crystal; symmetry; system; theory; result; experiment
SnPb2S3 (tin lead sulfide); I4/mmm, #139; -1.5% uniaxial deformation along [001]; DFT-PBE; "lattice constant a 4.223 Å; lattice constant c 17.61 Å; density 6.656 g/cm³; mean distance to the nearest neighbour 2.903 Å; shortest distance from S to its first shell of neighbours 2.880 Å; longest distance from S to its first shell of neighbours 3.000 Å"; -
SSb2Te2; -; isolated sheet; DFT-PBEsol; "lattice constant a 4.115 Å; mean distance to the nearest neighbour 2.886 Å; height between the outermost atoms 7.097 Å; shortest distance from Sb to its first shell of neighbours 2.686 Å; longest distance from Sb to its first shell of neighbours 3.129 Å"; -
sodium lanthanum titanate; P4/mmm, #123; -2.4% uniaxial deformation along [010]; DFT-PBEsol; "lattice constant a 3.822 Å; lattice constant c 7.857 Å; density 5.119 g/cm³; mean distance to the nearest neighbour 2.069 Å; shortest distance from La to its first shell of neighbours 2.642 Å; longest distance from La to its first shell of neighbours 2.745 Å"; -
Au2CuSn3 intermetallic; P-3m1, #164; +2% uniaxial deformation along [1-100]; DFT-PBEsol; "lattice constant a 4.320 Å; lattice constant c 15.98 Å; density 10.63 g/cm³; mean distance to the nearest neighbour 2.699 Å; shortest distance from Sn to its first shell of neighbours 2.741 Å; longest distance from Sn to its first shell of neighbours 2.854 Å"; -
TiTa2NbSi8 (titanium tantalum niobium silicide); Pmm2, #25; -; DFT-r2SCAN; "lattice constant a 3.537 Å; lattice constant b 3.567 Å; lattice constant c 14.02 Å; density 6.829 g/cm³; mean distance to the nearest neighbour 2.509 Å"; -
C2MnO6Rb2; Fdd2, #43; -; PBE+U; "lattice constant a 12.42 Å; lattice constant b 17.85 Å; lattice constant c 7.019 Å"; -
Ga5AlSb6 (gallium aluminum antimonide); P3m1, #156; (11-20) in-plane biaxial strain of +1.5%; DFT-r2SCAN; "lattice constant a 4.389 Å; lattice constant c 21.54 Å; density 5.172 g/cm³; mean distance to the nearest neighbour 2.670 Å; shortest distance from Ga to its first shell of neighbours 2.669 Å; longest distance from Ga to its first shell of neighbours 2.692 Å"; -
SnSiC2; P-4m2; -; DFT-PBE; "lattice constant a 3.328 Å; lattice constant c 4.760 Å; density 5.381 g/cm³; mean distance to the nearest neighbour 1.997 Å; shortest distance from Si to its first shell of neighbours 1.943 Å; longest distance from Si to its first shell of neighbours 1.943 Å"; -
PtS2Se2Sn; P-3m1, #164; -; PBE+D3(BJ); "lattice constant a 3.692 Å; lattice constant c 10.81 Å; density 6.972 g/cm³; mean distance to the nearest neighbour 2.556 Å"; -
HfZrTiO6 (hafnium zirconium titanium oxide); Imm2, #44; -; DFT-PBE; "lattice constant a 3.571 Å; lattice constant b 5.022 Å; lattice constant c 10.59 Å; density 7.231 g/cm³; mean distance to the nearest neighbour 2.136 Å"; -
ordered Hg0.5Zn0.5F2; I41/amd, #141; -; DFT-PBE; "lattice constant a 5.413 Å; lattice constant c 10.59 Å; density 7.319 g/cm³; mean distance to the nearest neighbour 2.278 Å"; -
YLuTa2O8 (yttrium lutetium tantalum oxide); C2, #5; (001) in-plane biaxial strain of +1.2%; DFT-r2SCAN; "lattice constant a 7.051 Å; lattice constant b 11.04 Å; lattice constant c 5.057 Å; density 8.500 g/cm³; mean distance to the nearest neighbour 1.962 Å; shortest distance from Y to its first shell of neighbours 2.305 Å"; -
Ta2TiVC4 (tantalum titanium vanadium carbide); C2/m, #12; +2.4% uniaxial deformation along [010]; DFT-PBEsol; "lattice constant a 10.05 Å; lattice constant b 3.151 Å; lattice constant c 5.303 Å; density 10.21 g/cm³; mean distance to the nearest neighbour 2.149 Å; shortest distance from Ta to its first shell of neighbours 2.182 Å"; -
GaAl2P3 (gallium aluminum phosphide); P3m1, #156; (11-20) in-plane biaxial strain of -1%; DFT-PBEsol; "lattice constant a 3.839 Å; lattice constant c 9.362 Å; density 2.986 g/cm³; mean distance to the nearest neighbour 2.347 Å; shortest distance from P to its first shell of neighbours 2.344 Å; longest distance from P to its first shell of neighbours 2.359 Å"; -
CsCl-type cobalt monosilicide; Pm-3m, #221; P = 1.5 GPa; DFT-PBEsol; "lattice constant a 2.746 Å; density 6.979 g/cm³; mean distance to the nearest neighbour 2.378 Å; mean distance from the Co site to its 8 nearest neighbours 2.378 Å"; CoSi (FeSi type, P213) at ambient pressure: density = 6.571 g/cm³ (X-ray)
ordered Ge0.5Si2.5N4; I-4, #82; -; DFT-r2SCAN; "lattice constant a 6.489 Å; lattice constant c 6.532 Å; density 3.925 g/cm³; mean distance to the nearest neighbour 1.746 Å; shortest distance from N to its first shell of neighbours 1.728 Å; longest distance from N to its first shell of neighbours 1.831 Å"; -
Sc4CuAgAl2 intermetallic; P4/mmm, #123; (001) in-plane biaxial strain of -2%; DFT (LDA); "lattice constant a 4.571 Å; lattice constant c 6.858 Å; density 4.695 g/cm³; mean distance to the nearest neighbour 2.839 Å; shortest distance from Ag to its first shell of neighbours 2.896 Å; longest distance from Ag to its first shell of neighbours 2.896 Å"; -
CsV3F10 (cesium vanadium fluoride); Pmma, #51; -; PBE+U; "lattice constant a 7.955 Å; lattice constant b 7.402 Å; lattice constant c 6.734 Å"; -
NaV3Ni2O8 (sodium vanadium nickel oxide); Cm, #8; -; PBE+U; "lattice constant a 10.55 Å; lattice constant b 5.903 Å; lattice constant c 6.149 Å; β of the conventional cell 124.4 °"; -
Mn7CuPt2O12 (manganese copper platinum oxide); C2, #5; -; PBE+U; "lattice constant a 10.42 Å; lattice constant b 9.053 Å; lattice constant c 5.939 Å; β of the conventional cell 96.70 °"; -
Hf6Co8Ni8P7 (hafnium cobalt nickel phosphide); Fm-3m, #225; -; DFT-PBE; lattice constant a 11.23 Å; -
Ni3Cu7Sn3 intermetallic; P63, #173; -; DFT-PBE; "lattice constant a 7.249 Å; lattice constant c 7.915 Å"; -
SrCr2BiO6 (strontium chromium bismuth oxide); R3, #146; -; PBE+U; "lattice constant a 5.564 Å; lattice constant c 13.77 Å"; -
ordered Ge0.25Si0.75O2; Pmmm, #47; (001) in-plane biaxial strain of +2.4%; DFT-PBEsol; "lattice constant a 2.799 Å; lattice constant b 6.148 Å; lattice constant c 5.992 Å; density 4.587 g/cm³; mean distance to the nearest neighbour 1.819 Å; shortest distance from O to its first shell of neighbours 1.788 Å"; -
AgAuS (silver gold sulfide); Fddd, #70; -; DFT-PBEsol; "lattice constant a 9.553 Å; lattice constant b 9.985 Å; lattice constant c 10.14 Å; density 9.255 g/cm³; mean distance to the nearest neighbour 2.412 Å; shortest distance from S to its first shell of neighbours 2.307 Å"; AgAuS (petrovskaite): density = 9.44 g/cm³ (X-ray density)
Zn3InGaO6 (zinc indium gallium oxide); R3m, #160; P = 12 GPa; DFT-PBEsol; "lattice constant a 3.223 Å; lattice constant c 40.58 Å; density 6.505 g/cm³; mean distance to the nearest neighbour 1.932 Å; shortest distance from In to its first shell of neighbours 2.145 Å; longest distance from In to its first shell of neighbours 2.151 Å"; -
Ti2GeSi3; P2/c; +3% biaxial strain in the (001) plane; DFT-r2SCAN; "lattice constant a 4.983 Å; lattice constant b 8.577 Å; lattice constant c 4.930 Å; density 4.613 g/cm³; mean distance to the nearest neighbour 2.561 Å; shortest distance from Ti to its first shell of neighbours 2.563 Å"; -
ordered Ga0.25Al0.75As; Amm2, #38; +3% uniaxial deformation along [100]; DFT-PBEsol; "lattice constant a 4.134 Å; lattice constant b 8.018 Å; lattice constant c 11.16 Å; density 4.043 g/cm³; mean distance to the nearest neighbour 2.457 Å; shortest distance from Ga to its first shell of neighbours 2.459 Å"; -
Pt5PdGe2Si; Amm2; -; DFT-PBEsol; "lattice constant a 3.561 Å; lattice constant b 11.41 Å; lattice constant c 6.582 Å; density 15.59 g/cm³; mean distance to the nearest neighbour 2.489 Å"; -
europium(II) hydride; Pnma, #62; (001) in-plane biaxial strain of -1.5%; DFT-PBEsol; "lattice constant a 5.843 Å; lattice constant b 3.573 Å; lattice constant c 6.971 Å; density 7.027 g/cm³; mean distance to the nearest neighbour 2.344 Å; shortest distance from H to its first shell of neighbours 2.283 Å"; EuH2 (Pnma): a = 6.239, b = 3.796, c = 7.196 Å (diffraction, on the paper's own axes)
TiFeRuO5 (titanium iron ruthenium oxide); P-1, #2; -; PBE+U; "lattice constant a 5.127 Å; lattice constant b 5.481 Å; lattice constant c 7.215 Å"; -
B3CCrLu; Pbam, #55; -; DFT-PBE; "lattice constant a 5.730 Å; lattice constant b 10.83 Å; lattice constant c 3.491 Å"; -